Calculated properties

VASP (PBEsol) predicts that CuGaSe2, doped with 10^18.8 cm⁻³ Li, grown at 650 °C with anion share 1 and copper share 0.75 has a log10 of the hole concentration in cm⁻³ of 20.94, a compensating charge density (log10 of the value in cm⁻³) of 19.49 and a μ − μ_sat of -0.573 eV.

r2SCAN+rVV10 gives orthorhombic ScSeCl [Pmmn, orthorhombic] a volume of 24.7 Å³ per atom.

the Hubbard-I limit (on PBEsol, with multiplets scaled as the lanthanides' are) gives PaTe3 [P21/m] a f-ion oxidation state (Hubbard-I) of 4 and an energy to transfer an electron from the valence band to the f shell (Hubbard-I) of 2.1 eV.

r2SCAN+rVV10 gives the (010) surface plane of orthorhombic BaSrCaPt₃ [Cmcm, orthorhombic] a specific surface energy of 0.66 J m⁻².

PBE predicts that BaZnSi [P4/nmm] has a volume of 26.0 Å³ per atom. In experiments on BaZnSi (P63/mmc), the volume is 26.90 Å³/atom (diffraction).

r2SCAN predicts that interstitial He in Y2Al5C5 [R3m] has a He–host binding energy for a single guest atom of -1.85 eV, a ΔV on adding one He atom of 4.1 Å^3 and a net cell magnetic moment change ΔM for one added He atom of 0.00 μ_B.

Our DFT code (r2SCAN) predicts that InP:Mg ([Mg] = 10^18 cm⁻³, growth temperature 700 °C, anion share 0.7) has a log10 of the hole concentration in cm⁻³ of 17.92, a compensating charge density (log10 of the value in cm⁻³) of 13.46 and a μ − μ_sat of -0.386 eV.

r2SCAN gives tetragonal SmGa₂Al₂ [I4/mmm, tetragonal] (remark: 4f moments left out) a net magnetic moment μ of 0.00 Bohr magnetons per atom.

r2SCAN+rVV10 predicts that tetragonal CsPdPtGe₂ [I4mm, tetragonal] has an E_f of -0.23 eV per atom.

Our DFT code (PBEsol) gives Si: silicon with 2 B and 1 F added, and 1 Si removed, in charge state −1, structure 69005c an energy change from the start of -1.47 eV.

an optimally tuned hybrid (PBE-based) predicts that rhombohedral NaBa₃TaO₆ [R3̄c, rhombohedral] has an optimally tuned αSR of 24.1 % and a Wannier spread Ω of the orbital used for tuning of 1.62 Å².

Our DFT code (r2SCAN) gives WS₂:Ta ([Ta] = 10^19.8 cm⁻³, growth temperature 650 °C, anion share 0.3) (remark: in holes, at the solubility limit) a log10 of the doping limit in cm⁻³ of 20.48.

PBE predicts that Ag Σ5(210) GB + Y has a W_sep of 1.51 J m⁻², a segregation energy of the least favorably bound solute of -0.771 eV and a GB excess volume of 0.933 angstrom.

r2SCAN+rVV10 predicts that rhombohedral KAgCl₃ [R3̄c, rhombohedral] has a net magnetic moment μ of 0.00 Bohr magnetons per atom.

r2SCAN predicts that triclinic La₂AsO₂ [P1̄, triclinic] has a ρ of 5.68 g/cc, a ΔE vs. competing phases of 15 meV atom⁻¹ and an atomisation energy per atom of 6.25 eV per atom.

r2SCAN gives Rb3Cd2Cl2F5 [I4/mmm] a net magnetic moment μ of 0.00 Bohr magnetons per atom.